First-principles data

Compound; Symmetry; Case; Functional; Remark; Result; experiment
cubic GdCu3Fe4O12; Im-3, no. 204; 300 K; r²SCAN+U; -; "lattice thermal conductivity in 100 nm grains 3.7 W/(m K); isochoric heat capacity 3.16 MJ/(m³ K); heat capacity weighted anharmonic linewidth percent of frequency 2.1; cubic forces at classical thermal displacements percent of harmonic 14"; -
monoclinic SrPtAg; P21/c, no. 14; -; r²SCAN; -; "field gradient Vzz (Pt) -24.6 ×10²¹ V/m²; field gradient's asymmetry (Pt) 0.58"; -
Au2Zn2Sn; I4/mmm; 197Au Mössbauer spectrum; r²SCAN; -; "quadrupole splitting (Au) -2.56 mm/s; field gradient Vzz (Au) -24.2 ×10²¹ V/m²; field gradient's asymmetry (Au) 0.00"; -
tetragonal WMn3Pt12; P4/mmm, no. 123; -; r²SCAN+SOC; -; "magnetic anisotropy constant -1.66 MJ/m³; magnetic anisotropy energy -0.83 meV per magnetic atom"; -
orthorhombic Ni2Pd2Pt; Immm, no. 71; -; r²SCAN+SOC; -; "magnetic anisotropy constant 1.89 MJ/m³; magnetic anisotropy energy 0.40 meV per magnetic atom; magnetic anisotropy field 9.4 T; magnetic hardness parameter 3.05; bound on the energy product 51 kJ/m³"; -
monoclinic BaAgAuGeS4; C2, no. 5; -; r²SCAN+rVV10; -; "rms displacement along one axis at 0 K (Ag) 0.053 Å; rms displacement along one axis at 0 K (Ba) 0.044 Å; rms displacement along one axis at 0 K (Au) 0.041 Å; rms displacement along one axis at 0 K (Ge) 0.042 Å; rms displacement along one axis at 0 K (S) 0.055 Å"; -
tetragonal Sc2MnSnC; P4/mmm, no. 123; -; r²SCAN+SOC; -; magnetic anisotropy constant 0.29 MJ/m³; -
SrMn2As2; I4/mmm; -; r²SCAN; -; "Neel temperature 390 K; mean field temperature 984 K; magnon bandwidth 115 meV; slowest magnon speed 27 km/s"; SrMn2As2 (P-3m1): Néel temperature = 120 K (by heat capacity, on a single crystal)
tetragonal LaNiAuSn2; P4/nmm, no. 129; -; r²SCAN; -; "field gradient Vzz (Au) -14.1 ×10²¹ V/m²; field gradient's asymmetry (Au) 0.00; quadrupole coupling size (Au) 186 MHz; highest NQR line (Au) 93.1 MHz"; -
Ta2PdS6; C2/m; Ta vacancy; HSE; further charges may be stable; "transition level above valence band (+1/-1) 0.15 eV; transition level below conduction band (+1/-1) 0.15 eV"; -
NZP-type CaHf4(PO4)6; -; 300 K; r²SCAN; -; "lattice thermal conductivity in 100 nm grains 1.2 W/(m K); heat capacity weighted anharmonic linewidth percent of frequency 3.2"; -
Zn4B6O12Te; I-43m; at 600 K; r²SCAN; -; "frequency below which heat is carried (50%) 58 cm-1; frequency below which heat is carried (90%) 586 cm-1"; -
cubic HfMnIr2; Fm-3m, no. 225; -; r²SCAN; -; "shear modulus 61.2 GPa; Young's modulus 168 GPa; universal anisotropy index 5.3"; -
wurtzite BeO; P63mc, no. 186; Li–Li complex (LiBe–LiBe); HSE; the host may rearrange around Li_Be–Li_Be(+1); "transition level above valence band (+1/0) 0.35 eV; transition level below conduction band (+1/0) 9.23 eV"; -
Cu6FeTiSe8; P-42m; -; r²SCAN+SOC; -; "orbital moments (spins along c, Fe) 0.072 μB; orbital moments (spins along a, Fe) 0.070 μB"; -
LuOsB4; Pbam; 189Os Mössbauer spectrum; r²SCAN; -; "quadrupole coupling (Os) 4.53 mm/s; field gradient Vzz (Os) 6.36 ×10²¹ V/m²; field gradient's asymmetry (Os) 0.63"; -